PbTa2V2O11 (Cm): calculated and measured properties

Band gap. Calculations give 4.80 eV with DD-r²SCANH with spin-orbit coupling and 3.13 eV with r²SCAN. Measurements give 2.24 eV (powder, UV-vis diffuse reflectance).